Task: estimate the DFT (r2SCAN) result for a Zn dopant on an Ag site (next to 12 Ag) in RhAg7 (Fm-3m) (3.57% Zn doping).
Answer: lattice constant a 8.102 angstrom, avg. dopant–NN distance (12 neighbors) 2.837 angstrom and volume change per atom -0.742 %

Q: What does DFT (r2SCAN) give for Cs2RbK2CuSb2 (R-3m)?
A: The lattice constant a is 6.211 angstrom and the lattice parameter c is 28.38 angstrom.

Task: estimate the hybrid DFT (HSE06) result for an In dopant on a Bi site in Bi2Se3O10 (C2/c) (1 out of 4).
Answer: lattice constant a 15.35 angstrom, unit cell dimension b 8.081 angstrom, lattice parameter c 8.014 angstrom, avg. dopant–NN distance (7 neighbors) 2.358 angstrom and volume change per atom -0.631 %

Task: estimate the DFT (r2SCAN) result for Ti2TaPt3 (Imma).
Answer: lattice constant a 3.965 angstrom, unit cell dimension b 7.922 angstrom and lattice parameter c 11.88 angstrom

Q: What does DFT (r2SCAN) give for ScPtZn (Cmcm)?
A: The lattice constant a is 4.233 angstrom, the unit cell dimension b is 9.248 angstrom and the lattice parameter c is 5.241 angstrom.
In experiments on ScPtZn (Cmcm), a = 4.253, b = 9.184, c = 5.233 Å (single crystal, single-crystal X-ray diffraction, on the paper's own axes).

Task: estimate the DFT (r2SCAN) result for HfNi2ZnAl4 (I4/mmm).
Answer: lattice constant a 3.972 angstrom and lattice parameter c 14.40 angstrom

Q: What does hybrid DFT (HSE06) give for a Br dopant on an O site (3-fold site) in polar orthorhombic HfO2 (Pca2_1) (1 out of 16)?
A: The lattice constant a is 5.331 angstrom, the unit cell dimension b is 5.141 angstrom, the lattice parameter c is 5.174 angstrom, the avg. dopant–NN distance (3 neighbors) is 2.505 angstrom and the volume change per atom is 5.796 %.

Q: What does DFT (r2SCAN) give for Y2Ni4ZnAs3 (P-4m2)?
A: The lattice constant a is 3.997 angstrom and the lattice parameter c is 9.730 angstrom.